InRh2La2 [Cmce]
functional: DFT (PBEsol)
volume: 22.7 Å³/atom

cubic BAs [F-43m]
functional: DFT (PBEsol)
volume: 13.6 Å³/atom
experimental value: volume 13.63 Å³/atom (diffraction)

CuNi3Y2 [P6_3/mmc]
functional: DFT (PBEsol)
volume: 15.1 Å³/atom

HgK2Te2 [C2/m]
functional: MACE-MPA-0+D3(BJ) (machine-learned potential)
volume: 42.0 Å³/atom

Ru2Mg2P [P4/mbm]
functional: r2SCAN meta-GGA
volume: 15.6 Å³/atom

ZnRu5Nb4 [P4/mmm]
functional: r2SCAN+D3(BJ)-ATM
volume: 15.2 Å³/atom

SnSc6Mg [P-6m2]
functional: HSE06 hybrid DFT
volume: 23.7 Å³/atom

GaTi2Si3 [Amm2]
functional: r2SCAN meta-GGA
volume: 14.6 Å³/atom

IrAsTe [P2_1/c]
functional: r2SCAN meta-GGA
volume: 20.7 Å³/atom

ZnCdMg2O4 [P3m1]
functional: HSE06 hybrid DFT
volume: 12.9 Å³/atom

ThNa2F6 [P-31m]
functional: r2SCAN+D3(BJ)-ATM+SOC
volume: 15.3 Å³/atom

AgMgCl3 [P-31m]
functional: PET-OMat-S (machine-learned potential)
volume: 25.2 Å³/atom

AgGaP2Se4S2 [C2]
functional: r2SCAN+D3(BJ)
volume: 22.5 Å³/atom

Ti8C6SbAs [P2/m]
functional: DFT (PBEsol)
volume: 11.9 Å³/atom

Al4GaIn5P6Sb4 [Cm]
functional: r2SCAN meta-GGA
volume: 26.5 Å³/atom

Sc2Pd2Ga [Immm]
functional: r2SCAN meta-GGA
volume: 18.1 Å³/atom

Rh5IrV2 [Amm2]
functional: HSE12s
volume: 13.1 Å³/atom

ordered Mo0.5W0.5O3 [P4mm]
functional: r2SCAN meta-GGA
volume: 14.1 Å³/atom

NiSiP2 [P3m1]
functional: r2SCAN meta-GGA
volume: 16.7 Å³/atom

WHfAs2 [Pmc2_1]
functional: PET-OMAD-S (machine-learned potential)
volume: 17.7 Å³/atom

ordered Al0.5In1.5Cu [Fmm2]
functional: DFT (PBEsol)
volume: 18.0 Å³/atom

Sn4PbSeTe4 [I4/mmm]
functional: r2SCAN meta-GGA
volume: 31.8 Å³/atom

ordered Ta2.75Nb0.25Cr [Pm-3m]
functional: DFT (PBEsol)
volume: 16.0 Å³/atom

L10 RhV
functional: MACE-MPA-0 (machine-learned potential)
volume: 13.7 Å³/atom
experimental value: volume 13.58 Å³/atom (diffraction)